First-principles data

BiAlO3 [R3m]
functional: PBE+D3(BJ)
static dielectric constant: 51.4
measured: BiAlO3 (rhombohedral, R3c): static permittivity 94.2 (ceramic, 298 K)

alpha-Li3N, +1.5% equibiaxial strain in (10-10)
functional: GGA-PBEsol
remark: doubtful
static dielectric constant: 11.0
measured: unstrained Li3N (P6/mmm): static permittivity 6 (along c, infrared reflectivity)

h-BN-type MgO
functional: PBE+D3(BJ)
static dielectric constant: 7.2
measured: MgO (phase not stated): static permittivity 9.65 (298 K, 10^2 to 10^8 Hz)

Sr2ZrSnO6 [I4/m], uniaxial strain ∥ [001]: +0.8%
functional: GGA-PBEsol
static dielectric constant: 25.8

HfNF [F-43m], uniaxial strain ∥ [111]: -2.4%
functional: GGA-PBEsol
static dielectric constant: 28.9

ordered Cd0.25Zn0.75Te [P3m1], -2.4% equibiaxial strain in (0001)
functional: GGA-PBEsol
remark: doubtful
static dielectric constant: 11.2

ZnSnO3 [R32]
functional: GGA-PBE
remark: doubtful
static dielectric constant: 16.9

MgSc2GeO6 [P21/c], at 10 GPa
functional: r2SCAN meta-GGA
static dielectric constant: 17.6